First-principles data

| Compound | Symmetry | Case | Functional | Remark | Calculated bandgap [eV] | experiment |
|---|---|---|---|---|---|---|
| tetragonal HgO | - | - | DFT-HSE06 | - | 0.00 | HgO (Pnma): band gap = 2.19 eV (powder, photoconductivity) |
| bcc Sb | - | - | DFT (LDA) | - | 0.00 | Sb (amorphous): band gap = 0.1 eV |
| SrHg2InBi | C2/m, #12 | +1% biaxial strain in the (010) plane | DFT-HSE06 | - | 0.00 | - |
| WMo5N3 | P3m1, #156 | +2% biaxial strain in the (0001) plane | DFT-PBEsol | - | 0.00 | - |
| ZrTa3Pt2Ge4 | P1, #1 | P1 order with 44% unlike pairs | DFT-HSE06 | - | 0.00 | - |
| SrTaH7 | P2_1/m, #11 | at 12 GPa | HSEsol | - | 1.61 | - |
| In2AsP | P4/mmm | +1.5% shear strain between [001] and [110] | DFT-HSE06 | - | 0.00 | - |
| YPd2Al | P6_3/mmc, #194 | +2% biaxial strain in the (0001) plane | DFT-PBEsol | - | 0.00 | - |
| Rb2AgYF6 | Fm-3m, #225 | - | DFT-PBEsol | - | 2.65 | - |
| BaAl2Sn2O8 | P-3 | - | evGW0@PBEsol | - | 5.37 | - |
| Pb3CdS2Se2 | R3m | -2.25% biaxial strain in the (11-20) plane | GW (G0W0 from r²SCAN) | - | 0.96 | - |
| indium beta-alumina (InAl11O17) | - | +1% biaxial strain in the (10-10) plane | DFT-HSE06 | - | 4.77 | - |
| epsilon-FeSi | - | at 4 GPa | GW (G0W0 from PBE) | - | 0.28 | FeSi (ε, B20, P213) at ambient pressure: band gap = 0.06 eV |
| CH3SiNO | Pnma, #62 | at 2 GPa | evGW0@r²SCAN | - | 9.07 | - |
| KNbO3 | P4mm | +1% biaxial strain in the (110) plane | DD-RSH-CAM | - | 3.81 | - |
| KGaSiS4 | C2 | - | optB88-vdW | - | 2.91 | - |
| Sr4Ni3As | Pmm2, #25 | on the lattice of Sr4Ni3P | DFT-HSE06 | - | 0.00 | - |
| β-quartz SiO2 | - | -1.2% uniaxial strain along [0001] | PBEsol+D3(BJ) | - | 5.68 | unstrained SiO2 (quartz, P3121): band gap = 9.0 eV (approximate) |
| TiMnO3-II | - | -2.4% biaxial strain in the (0001) plane | PBE0 | - | 3.66 | - |
| Co2Pd3Pt3 | Fmmm | - | DFT-PBEsol | not the ground state | 0.00 | - |
| MgLa2Cu3Al4 | P-4m2, #115 | - | DFT-HSE06 | - | 0.00 | - |
| NbIr8 | I4/mmm, #139 | - | DFT (LDA) | - | 0.00 | - |
| YIrGe2 | Cmcm, #63 | at 9 GPa | DFT-HSE06 | - | 0.00 | - |
| VWB4 | Pmmm, #47 | +1% uniaxial strain along [100] | HISS+SOC | - | 0.00 | - |